Calculated properties

[PBE+D3(BJ)] PbF4 (I4/mmm, no. 139), ultrathin sheet, 3-layer: ionization potential (IP) = 10.6 eV
[SCAN] MoSSe (P3m1, no. 156), ultrathin sheet, 2-layer: ionization potential (IP) = 6.0 eV
[r²SCAN+rVV10] rhombohedral Sb2Se3 (R-3m, no. 166), ultrathin sheet, 1-layer-thick film: ionization potential (IP) = 5.6 eV; vs observed: Sb2Se3 (orthorhombic, Pbnm setting, Pnma): ionisation energy = 5.13 eV ((100) face, XPS valence band edge and secondary electron cut-off)
[HSE06@PBE] Sn2S3Se (Pmn21, no. 31), ultrathin sheet, 2-layer (remark: doubtful): ionization potential (IP) = 6.6 eV
[optB88-vdW] alpha-GeSe (Pnma), sheet, 2 layers: ionization potential (IP) = 5.0 eV; vs observed: GeSe (orthorhombic layered, Pnma): ionisation energy = 5.48 eV (XPS)
[HSE06@PBE] HfZrO4 (0 1 0) (Cmmm, no. 65), slab thickness = 13.8 Å: ionization potential (IP) = 8.6 eV
[LDA] orthorhombic tridymite (SiO2) (C2221), (110) surface, 4.4 Å film: ionization potential (IP) = 8.6 eV; vs observed: SiO2 (amorphous): ionisation energy = 9.4 eV
[RPBE] Sn2PtS4Se2, P atom occupying a Se lattice site in a sheet, 1/6 substitution: ionization potential (IP) = 6.0 eV
[GGA-PBEsol] AgI (Fm-3m), (110) surface, 12.7 Å film: ionization potential (IP) = 5.2 eV
[HSE06] wurtzite AlAs (11-20) (P63mc, no. 186), slab thickness = 10.1 Å: ionization potential (IP) = 5.9 eV; vs observed: AlAs (F-43m): ionisation energy = 6 eV
[GGA-PBEsol] Mg5ZnO6 (1 0 0) (C2/m, no. 12), slab thickness = 12.7 Å: ionization potential (IP) = 5.1 eV
[LDA] MgZn2Te3 (1 0 0) (Imm2, no. 44), slab thickness = 8.7 Å: ionization potential (IP) = 5.6 eV
[PBE+D3(BJ)] Zr3SnS8 (P-3m1, no. 164), ultrathin sheet, 1-layer-thick film: ionization potential (IP) = 6.5 eV
[GGA-PBEsol] Pb3Se2Te (1 1 0) (I4/mmm, no. 139), slab thickness = 12.5 Å: ionization potential (IP) = 4.4 eV
[r²SCAN] Mg3ZnO4 (R-3m), (11-20) surface, 4.5 Å film: ionization potential (IP) = 4.4 eV
[LDA] CaF2 (Fm-3m), (111) surface, 9.2 Å film: ionization potential (IP) = 8.4 eV; vs observed: CaF2 (Fm-3m): ionisation energy = 11.96 eV (printed as work function, Fermi energy plus half the gap)
[LAK] rutile GeO2 (P42/mnm), (100) surface, 6.7 Å film: ionization potential (IP) = 8.9 eV
[WC] wurtzite GaP (11-20), slab thickness = 3.9 Å: ionization potential (IP) = 5.7 eV; vs observed: GaP (F-43m): ionisation energy = 6.01 eV
[PBE+D3(BJ)] BiSb3Te6 (Cm, no. 8), ultrathin sheet, 1-layer-thick film: ionization potential (IP) = 5.0 eV
[HSEsol] InN (F-43m), (110) surface, 5.4 Å film: ionization potential (IP) = 5.9 eV
[HSE06@PBE] α-MgCl2, ultrathin sheet, 1-layer-thick film: ionization potential (IP) = 9.2 eV
[LDA] Ca2NH (P-3m1), (10-10) surface, 9.0 Å film: ionization potential (IP) = 2.8 eV
[GGA-PBE] GaAlAs2 (Pmn21), (100) surface, 8.1 Å film: ionization potential (IP) = 5.2 eV
[LDA] ScAlN2 (11-20) (R-3m, no. 166), slab thickness = 6.1 Å: ionization potential (IP) = 4.1 eV
[r²SCAN] InSb (1 1 0), slab thickness = 9.2 Å: ionization potential (IP) = 4.8 eV; vs observed: ionisation energy = 4.77 eV (single crystal, (110) face, photoelectric threshold)
[GGA-PBE] Bi2InSbTe6, neutral Te vacancy (next to 1 Bi and 2 Sb) in a sheet, 20-atom cell (remark: doubtful): ionization potential (IP) = 4.6 eV
[r²SCAN] wurtzite GaAs (10-10), slab thickness = 10.3 Å: ionization potential (IP) = 5.1 eV; vs observed: GaAs (F-43m): ionisation energy = 5.47 eV (vacuum-cleaved surface)
[PBE0@PBE] Ge5SSeTe3 (Cm), (010) surface, 4.1 Å film: ionization potential (IP) = 5.5 eV
[GGA-PBEsol] LiBeAs (1 0 0) (P4/nmm, no. 129), slab thickness = 7.5 Å: ionization potential (IP) = 4.1 eV
[r²SCAN+D4] BiSb3Se3Te3 (Cm, no. 8), ultrathin sheet, 2-layer: ionization potential (IP) = 4.9 eV
[PBE+D3(BJ)] 2H-WSSe, ultrathin sheet, 4-layer (remark: doubtful): ionization potential (IP) = 3.3 eV
[LDA] WS2, sheet: ionization potential (IP) = 5.9 eV